Simulation summary

Li4OS5Si2 (space group No. 8) was studied in HSE06 (remark: doubtful), where its conduction-band effective mass equals 0.71 m_0.
Ga5Sb3As2 (space group C2) was studied in r2SCAN, where its lowest photon energy hν with α ≥ 10 μm⁻¹ equals 1.770 eV, its spectral reflectance at 589 nm equals 46.20 %, its index of refraction at 589 nm equals 4.531, its extinction coefficient κ (λ = 589 nm) equals 1.759, its index of refraction at 193 nm equals 0.956 and its extinction coefficient κ (λ = 193 nm) equals 2.492.
Within MEAM (force field), CoPt3 (space group Pm-3m) (+1.5% uniaxial strain along [110]) is found to have a volume per atom of 14.4 A^3/atom. Measurements on unstrained CoPt3 (Pm-3m) find a volume of 14.06 Å³/atom (diffraction).
Within r2SCAN, NiAs-type NbS (space group P63/mmc) (-1.5% uniaxial strain along [11-20]) is found to have a strain averaged over the two transverse directions of 0.499 %.